Calculated properties

According to HSE03, Zr$_2$Nb$_2$Fe$_4$AsP$_3$ (space group Pm) (remark: doubtful: it includes the strain energy of another functional's geometry) has an energy of mixing from ZrNbFe2P2 and ZrNbFe2As2 in the Pmn21 structure of 7.386 meV/atom.

At the PET-OMat-S (machine-learned potential) level, a neutral As-on-Al antisite (site 2 of 5) in In$_2$Al$_5$As$_6$Sb (space group Cm) (42-atom supercell, elemental reference states) shows a defect formation energy of 1.92 eV.

At the HSE06 level, a neutral H interstitial in LuLaO$_2$ (space group R$\bar{3}$m) (28-atom supercell, elemental reference states) (remark: doubtful: it includes the strain energy of another functional's geometry) shows a defect formation energy of 0.06 eV.

According to r2SCAN+D3(BJ), Ca substituting for La in BaLa2ZnS5 (space group I4/mcm) (1 in 8) has a substitution energy of 2.44 eV.

According to PBEsol, a (10-10) film of Ba5Ca (about 13 Å thick ({11-20} on the underlying hexagonal axes), with Sr for the outermost Ba) has a mean distance to the nearest neighbour of 4.130 Å, a height between the outermost atoms of 10.58 Å and a distance from a replaced site to the nearest atom of the rest of the film of 4.095 Å.

According to r2SCAN, the neutral Pd self-interstitial in LaPd$_4$P$_2$ (space group P4$_2$/mnm) (simulation box of 28 atoms) has a density of states within about 0.4 eV of the Fermi level of 0.483 states/eV per atom.

At the HSE06 level, HfNbMnCo (space group F-43m) (remark: doubtful: it includes the strain energy of another functional's geometry) shows an energy of formation of 0.09 eV/atom.

At the BEEF-vdW level, a (100)-oriented film of Co$_2$Pd$_2$Ni$_5$ (about 10 Å thick, orientation given in the ordered crystal's axes, with platinum in place of the outermost cobalt) shows a density of states within about 0.2 eV of the Fermi level of 1.387 states/eV per atom, a spin polarisation near the Fermi level of -76.13 % and a largest spin moment on one atom of 1.823 μB.

According to PBEsol, a neutral Si-on-N antisite (site 1 of 2) in Hf$_4$SiN$_3$ (space group P6$_3$/mmc) (simulation box of 64 atoms) has a density of states within about 0.4 eV of the Fermi level of 0.330 states/eV per atom.

At the HSE06 level, Ta substituting for Cu in MgCu2SiS4 (space group Pmn21) (1 in 8) shows a theoretical widest gap near the Fermi level of 1.489 eV, a theoretical gap between filled and empty levels of 0.617 eV, a net spin moment of the cell of 2 μB and a largest spin moment on one atom of 0.801 μB. Measurements on undoped MgCu2SiS4 (Pmn21) find an optical gap of 3.2 eV (at an unstated temperature, by diffuse reflectance).

According to SevenNet-l3i5 (machine-learned potential), a neutral O vacancy defect (site 1 of 3) in Sc$_5$CO$_5$ (space group C2/m) (33-atom supercell, elemental reference states) has a defect formation energy of 6.73 eV.

At the r2SCAN+D3(BJ) level, a neutral Pd-on-Ag antisite in ScPd$_2$Ag (space group P4/mmm) (simulation box of 32 atoms) shows a density of states within about 0.4 eV of the Fermi level of 0.130 states/eV per atom.

According to HSE06, N substituting for B (7-fold site) in NiB4 (space group R-3m) (1 in 52) has a substitution energy of 1.64 eV.

At the optB88-vdW level, the monoclinic AgBaBiS3 (010) surface (space group P21/m, monoclinic) (d_slab = 8.2 Å) shows an electron affinity of 3.36 eV.

At the DSH level, Bi substituting for Sn in MgSnF6 (space group R-3) (1 in 4) (remark: doubtful: differences from other cells or methods may come from unequal k-meshes, smearings or other settings) shows a largest spin moment on one atom of 0.353 μB.

According to optPBE-vdW, Fe$_2$P$_2$O$_7$(010) surface (space group C2/m) (8.0 Å thick film) has a net moment of 0.73 μB/atom.

According to r2SCAN+SOC, a W substitutional on La in La$_2$Cu$_2$O$_5$ (space group Pbam) (1 of 8 replaced) has a density of states within about 0.4 eV of the Fermi level of 0.195 states/eV per atom.

According to r2SCAN-L, a neutral Te vacancy defect (next to 3 Sb) in ScSbSeTe$_2$ (space group C2/m) (30-atom supercell, elemental reference states) (remark: doubtful: it includes the strain energy of another functional's geometry) has a defect formation energy of 1.22 eV.

At the r2SCAN level, CdHgO2 (space group R-3m) shows a theoretical band gap of 0.78 eV.

According to HSE06, HfTa$_2$Nb$_2$C$_5$(001) surface (space group C2/m) (10.0 Å thick film) has a density of states within about 0.2 eV of the Fermi level of 0.208 states/eV per atom.

According to PET-OMat-S (machine-learned potential), DyAgSb$_2$ (space group P4/nmm) has a volume of 24.5 Å³/atom. When it is measured, the volume is 23.78 Å³/atom (diffraction).

At the HSE06 level, Y$_5$Ge$_3$ (space group P6$_3$/mcm) shows a density of states within about 0.4 eV of the Fermi level of 0.418 states/eV per atom.

According to vdW-DF3-opt2, a neutral H interstitial in YSc$_2$InN (space group P4/mmm) (30-atom supercell, elemental reference states) (remark: doubtful: it includes the strain energy of another functional's geometry) has a defect formation energy of -0.03 eV.

At the LDA level, TiNi$_3$Zn$_2$(10$\bar{1}$0) surface (space group P$\bar{3}$m1) (7.1 Å thick film) (remark: doubtful: it includes the strain energy of another functional's geometry) shows a surface energy of 2.33 J/m2.

According to r2SCAN, ScCoCuIn(110) surface (space group F$\bar{4}$3m) (6.6 Å thick film) has a theoretical band gap of 0.00 eV.

At the PBEsol level, a neutral Ga vacancy defect (next to 4 Al and 8 Ga) in Ga$_6$AlSn (space group P4/mmm) (simulation box of 32 atoms) shows a mean outward shift of the defect site's first shell of neighbours of -0.102 Å.

At the HSE06 level, K$_2$RuBr$_6$ (space group C2/m) shows a lattice constant a of 12.57 Å, a lattice constant b of 7.550 Å, a lattice constant c of 7.691 Å, a density of 3.762 g/cm³, a mean distance to the nearest neighbour of 2.692 Å and a β of the conventional cell of 127.2 °.

According to r2SCAN+D3(BJ), Sn substituting for Al (next to 1 As and 3 P) in In2Al3P2As3 (space group Cm) (1 in 15) has a theoretical widest gap near the Fermi level of 1.441 eV and a theoretical gap between filled and empty levels of 0.000 eV.

According to optB88-vdW, an Y substitutional on Zr (site 1 of 3) in Zr$_3$SSe$_5$ (space group P3m1) (1 of 12 replaced) (remark: doubtful: it includes the strain energy of another functional's geometry) has a substitution energy of -0.19 eV.

At the r2SCAN level, a neutral Bi-on-Br antisite in a sheet of BiSeBr (simulation box of 36 atoms) (remark: doubtful) shows an ionization energy of 5.89 eV.

At the PBEsol level, Bi$_2$Sb$_2$AsP$_3$ (space group Cm) shows a volume of 24.4 Å³/atom.

According to PBEsol, IrCo$_7$ (space group Fm$\bar{3}$m) has a density of states within about 0.4 eV of the Fermi level of 1.315 states/eV per atom, a spin polarisation near the Fermi level of -37.29 % and a largest spin moment on one atom of 1.890 μB.